Simulation summary

Calculations on Al$_3$Hf$_2$C$_4$ (P6$_3$/mmc, #194) with PBE yield a DOS within ~0.4 eV of E$_F$ of 0.100 states/eV per atom.
With HSE03, we obtain for TiHfY2O7 (Cm, #8) a theoretical bandgap of 5.69 eV.
Calculations on AlSb (+0.5% [111] uniaxial strain) with PBEsol yield a cell volume per atom of 29.4 Å^3/atom. Experimentally, unstrained AlSb (F-43m) has a volume of 28.86 Å³/atom (diffraction).
With PBE, we obtain for Ni$_4$Fe$_3$Mn (I4/mmm, #139) an a of 5.084 Å, a c of 7.109 Å, a volumetric mass density of 8.265 g/cm^3, an average nearest-neighbour interatomic distance of 2.528 Å, a shortest Mn nearest-neighbour distance of 2.528 Å and a first-shell Mn bond distance (max.) of 2.542 Å.
With r2SCAN, we obtain for InB$_5$N$_6$ (Cm, #8) an electron band mass of 0.64 m_0.
Calculations on TiO$_2$ (anatase) with r2SCAN yield an orientationally averaged effective hole mass (harmonic average) of 1.506 m_0. Measurements on TiO2 (I41/amd) find a hole mass of 0.8 m_e (anatase, 298 K).
Calculations on Sn$_2$Pd$_5$Mn$_3$ (R$\bar{3}$m, #166) with PBE yield a net spin moment of 1.28 μB/atom.
Calculations on PtSr$_2$TeO$_6$ (C2/m, #12) with PBE (remark: doubtful: it includes the strain energy of another functional's geometry) yield a formation enthalpy of -1.66 eV/atom.
With revPBE+D3(BJ), we obtain for cubic perovskite AlLaO$_3$ (remark: without LO-TO splitting) a highest Γ-point phonon frequency of 684 1/cm.
Calculations on HfGeO$_4$ (Cmmm, #65) ((001) plane strained biaxially by -1.5%) with LDA yield a first-shell O bond distance (max.) of 2.042 Å and an ε$_{zz}$ (z normal to the (001) plane) of 1.046 %.
Calculations on In$_3$P$_2$As (P3m1, #156) with PET-OMAD-S (machine-learned potential) yield a compression modulus of 61 GPa.
With optB88-vdW, we obtain for SiGe (P6$_3$/mmc, #194) a cell volume per atom of 19.2 Å^3/atom.
Calculations on BaBPF$_{10}$ (P$\bar{6}$2m, #189) ((0001) plane strained biaxially by +1.5%) with PBE0@PBE yield a theoretical bandgap of 10.39 eV.
With PBE, we obtain for a two-dimensional structure of PtSe$_2$ an IP of 5.73 eV.
With PBE, we obtain for Zn$_3$O$_2$Se (Imm2, #44) a cell volume per atom of 15.3 Å^3/atom.
Calculations on NbZrGe2O8 (P-4m2) (at 3 GPa) with PBEsol yield a cell volume per atom of 10.3 Å^3/atom.
Calculations on LiCl (F-43m) with vdW-DF yield a structural energy difference relative to the I4/mmm form of -62.54 meV atom⁻¹.
With SevenNet-0 (machine-learned potential), we obtain for Al$_4$PBi$_2$Sb (P3m1, #156) (remark: without LO-TO splitting) a highest Γ-point phonon frequency of 404 1/cm.
Calculations on SnZrCo$_2$H$_6$ (Amm2, #38) ((001) plane strained biaxially by -1.6%) with PBEsol yield a first-shell H bond distance (max.) of 1.704 Å and an ε$_{zz}$ (z normal to the (001) plane) of 1.556 %.
Calculations on CrPrCaO$_4$ (Cmc2$_1$, #36) with PBE+U yield a formation enthalpy of -3.15 eV/atom.
With AM05, we obtain for ZrHfSi$_2$O$_8$ (I$\bar{4}$m2, #119) a theoretical smallest direct gap of 4.798 eV.
With PBE+U, we obtain for NbScGd$_2$O$_7$ (Imma, #74) a highest spin moment of any atom of 6.840 μB.
Calculations on Cd$_4$S$_3$Se (Pmm2, #25) ((001) plane strained biaxially by -0.8%) with PBEsol yield a strain energy per atom of 0.590 meV atom⁻¹ and an avg. in-plane stress (+ = tension) of -0.382 GPa.
With LAK, we obtain for TiHfO$_4$ (Pmn2$_1$, #31) ((001) plane strained biaxially by +2.25%) a theoretical bandgap of 3.96 eV. When TiHfO4 (orthorhombic, Pbcn) is measured, the optical gap is 3.42 eV (nanostructure, nanocrystalline sputtered film, allowed indirect transition, optical transmission).